DFT results

PET-OMAD-S (machine-learned potential) gives Sn2TaTi3 (space group P-3m1, trigonal) a bulk modulus B0 of 132 GPa. rVV10 gives NbSSe (space group R3m, rhombohedral) a bulk modulus B0 of 48 GPa. HSE06+D3(BJ) predicts that C17H10N5O8Te4 (space group P-1, triclinic) (remark: doubtful: the cell isn't fully relaxed) has a bulk modulus B0 of 14 GPa. SevenNet-l3i5 (machine-learned potential) gives Cr3V3Sb2 (space group R32, rhombohedral) a bulk modulus B0 of 192 GPa. EAM (force field) gives Ni8Pt (space group I4/mmm, tetragonal) a bulk modulus B0 of 195 GPa. r2SCAN predicts that W2ZrTiC4 (space group P2/m, monoclinic) has a bulk modulus B0 of 312 GPa. PET-OMat-S (machine-learned potential) predicts that Al3Ru4W (space group I4/mmm, tetragonal) has a bulk modulus B0 of 228 GPa. r2SCAN gives Hg2Cd3Se4Te (space group Imm2, orthorhombic) a bulk modulus B0 of 48 GPa. PET-OMAD-S (machine-learned potential) predicts that Al2Ga3YN6 (space group C222, orthorhombic) has a bulk modulus B0 of 169 GPa. r2SCAN predicts that TiP (space group Fm-3m) has a bulk modulus B0 of 143 GPa. MACE-MPA-0 (machine-learned potential) predicts that La2Mg2Sb2N (space group I4/mmm, tetragonal) has a bulk modulus B0 of 62 GPa. PBEsol predicts that Fe3Ti5 (space group Cmmm, orthorhombic) has a bulk modulus B0 of 175 GPa. PET-OMat-S (machine-learned potential) predicts that CuKRbP (space group P2_1/m, monoclinic) has a bulk modulus B0 of 20 GPa. Experiment gives CrB2 (P6/mmm) a bulk modulus of 240.2 GPa (single crystal, 300 K, rectangular parallelepiped resonance). r²SCAN+rVV10 gives AlB2-type chromium diboride (remark: doubtful) a bulk modulus B0 of 253 GPa. PBEsol gives Ga2CuMg6 (space group P-62m, hexagonal) a bulk modulus B0 of 51 GPa. MACE-MPA-0 (machine-learned potential) predicts that CrRb3H6 (space group Fm-3m, cubic) has a bulk modulus B0 of 21 GPa.